Computed values

hybrid DFT (HSE06) run on zinc-blende ZnS in F-43m, Pb substituting for Zn, 1 in 16 finished: calculated largest eigenvalue gap in the neighborhood of the Fermi level = 2.450 eV, calculated gap between the highest occupied and lowest unoccupied levels = 2.450 eV [lab value: undoped ZnS (β, F-43m): band gap 3.66 eV]
DD-RSH-CAM run on SrCuF4 in I4/mcm, point defect Li_Cu, 1 in every 4 substituted (remark: doubtful) finished: calculated largest eigenvalue gap in the neighborhood of the Fermi level = 4.512 eV
DFT (r2SCAN) run on WSSe in P-6m2 finished: calculated largest eigenvalue gap in the neighborhood of the Fermi level = 0.815 eV, calculated gap between the highest occupied and lowest unoccupied levels = 0.815 eV [lab value: WSSe (P3m1): optical gap 1.9 eV (film, 1 layer, 0 K, photoluminescence)]
DFT (r2SCAN) run on In3AlAs4 in P-4m2 finished: calculated largest eigenvalue gap in the neighborhood of the Fermi level = 0.594 eV, calculated gap between the highest occupied and lowest unoccupied levels = 0.594 eV
DFT (PBEsol) run on CsRb3Cd2Sn2 in Pm, point defect Va_Rb[0] (site 1 of 3), 32 atoms per supercell (remark: doubtful: the moment doesn't fit the electron count, so bands are partly filled on this k-mesh) finished: calculated largest eigenvalue gap in the neighborhood of the Fermi level = 0.237 eV, calculated gap between the highest occupied and lowest unoccupied levels = 0.000 eV
B3LYP run on Ba2MnS3 in Pnma, neutral Ba vacancy (10-fold site), 48-atom cell (remark: not the ground state) finished: calculated largest eigenvalue gap in the neighborhood of the Fermi level = 1.816 eV, net spin magnetisation per cell = 38 Bohr magnetons, largest local spin magnetic moment μ_spin = 4.337 Bohr magnetons
vdW-DF3-opt1 run on zircon-type scandium vanadate, point defect Nb_Sc, 1 in every 6 substituted finished: calculated largest eigenvalue gap in the neighborhood of the Fermi level = 2.569 eV, calculated gap between the highest occupied and lowest unoccupied levels = 0.000 eV [lab value: undoped ScVO4 (I41/amd): optical gap 3.49 eV (77 K, lowest band of the luminescence excitation spectrum)]
DFT (r2SCAN) run on Ba2H3I in P-3m1, point defect Sr_Ba, doped with 5.56% strontium finished: calculated largest eigenvalue gap in the neighborhood of the Fermi level = 2.738 eV, calculated gap between the highest occupied and lowest unoccupied levels = 2.738 eV
hybrid DFT (HSE06) run on Y2ScAlN4 in I-4 finished: calculated largest eigenvalue gap in the neighborhood of the Fermi level = 3.282 eV, calculated gap between the highest occupied and lowest unoccupied levels = 3.282 eV
DFT (PBEsol) run on MgZn6Se7 in R3m finished: calculated largest eigenvalue gap in the neighborhood of the Fermi level = 1.304 eV, calculated gap between the highest occupied and lowest unoccupied levels = 1.304 eV
hybrid DFT (HSE06) run on SnGe2Te3 in P3m1 finished: calculated largest eigenvalue gap in the neighborhood of the Fermi level = 0.641 eV, calculated gap between the highest occupied and lowest unoccupied levels = 0.641 eV
hybrid DFT (HSE06) run on Ruddlesden-Popper Ba2SnO4 in I4/mmm, Pd substituting for Sn, 1 in 5 finished: calculated largest eigenvalue gap in the neighborhood of the Fermi level = 3.269 eV, calculated gap between the highest occupied and lowest unoccupied levels = 3.269 eV
rMS-RPBEl run on In7GaTe3Se5 in P3m1 finished: calculated largest eigenvalue gap in the neighborhood of the Fermi level = 0.283 eV, calculated gap between the highest occupied and lowest unoccupied levels = 0.283 eV
M08-SO run on GaAl6P4As3 in R3m, point defect H_i[0], 42 atoms per supercell (remark: doubtful) finished: calculated largest eigenvalue gap in the neighborhood of the Fermi level = 1.595 eV, net spin magnetisation per cell = 0.500 Bohr magnetons, largest local spin magnetic moment μ_spin = 0.097 Bohr magnetons
TASK run on scheelite calcium tungstate, point defect Sn_Ca, doped with 25% tin finished: calculated largest eigenvalue gap in the neighborhood of the Fermi level = 3.699 eV, calculated gap between the highest occupied and lowest unoccupied levels = 3.699 eV
DFT (r2SCAN) run on MgZn7S5Te3 in Cm, point defect Al_Zn (site 4 of 7), 1 in every 14 substituted finished: calculated largest eigenvalue gap in the neighborhood of the Fermi level = 1.433 eV, calculated gap between the highest occupied and lowest unoccupied levels = 0.000 eV
DFT-LDA run on Mg3Cd5Te8 in Pm finished: calculated largest eigenvalue gap in the neighborhood of the Fermi level = 0.955 eV, calculated gap between the highest occupied and lowest unoccupied levels = 0.955 eV
hybrid DFT (HSE06) run on CdZn4O5 in Imm2, point defect N_O (next to 2 Cd and 2 Zn), 1 in every 15 substituted finished: calculated largest eigenvalue gap in the neighborhood of the Fermi level = 1.722 eV, calculated gap between the highest occupied and lowest unoccupied levels = 1.722 eV, net spin magnetisation per cell = 1 Bohr magnetons, largest local spin magnetic moment μ_spin = 0.651 Bohr magnetons
hybrid DFT (HSE06) run on SrSiO3 (strontium metasilicate) in P-1, point defect Y_Sr (site 3 of 3), 1 in every 6 substituted finished: calculated largest eigenvalue gap in the neighborhood of the Fermi level = 4.927 eV, calculated gap between the highest occupied and lowest unoccupied levels = 0.425 eV, net spin magnetisation per cell = 1 Bohr magnetons, largest local spin magnetic moment μ_spin = 0.332 Bohr magnetons
DD-RSH-CAM run on Na3CrH6 in R-3, point defect Zn_Cr, 1 in every 7 substituted finished: calculated largest eigenvalue gap in the neighborhood of the Fermi level = 2.619 eV, calculated gap between the highest occupied and lowest unoccupied levels = 2.182 eV, net spin magnetisation per cell = 19 Bohr magnetons, largest local spin magnetic moment μ_spin = 3.150 Bohr magnetons
RS-DDH run on In2GaP2As in Cm, point defect In_Ga[0] (next to 1 As and 3 P), 36 atoms per supercell finished: calculated largest eigenvalue gap in the neighborhood of the Fermi level = 1.127 eV, calculated gap between the highest occupied and lowest unoccupied levels = 1.127 eV
hybrid DFT (HSE06) run on HfSn2S3Se3, point defect Sn_S[0] (next to 3 Sn) in a sheet, 27 atoms per supercell finished: calculated largest eigenvalue gap in the neighborhood of the Fermi level = 0.808 eV, calculated gap between the highest occupied and lowest unoccupied levels = 0.808 eV
DFT (r2SCAN) run on Cd4Se3Te in P-4m2 finished: calculated largest eigenvalue gap in the neighborhood of the Fermi level = 0.906 eV, calculated gap between the highest occupied and lowest unoccupied levels = 0.906 eV
hybrid DFT (HSE06) run on Rb2NaAs in P63/mmc, point defect Ge_As, 1 in every 8 substituted (remark: doubtful: the cells may be in different spin or electronic states, so their differences needn't come from the stated change) finished: calculated largest eigenvalue gap in the neighborhood of the Fermi level = 0.213 eV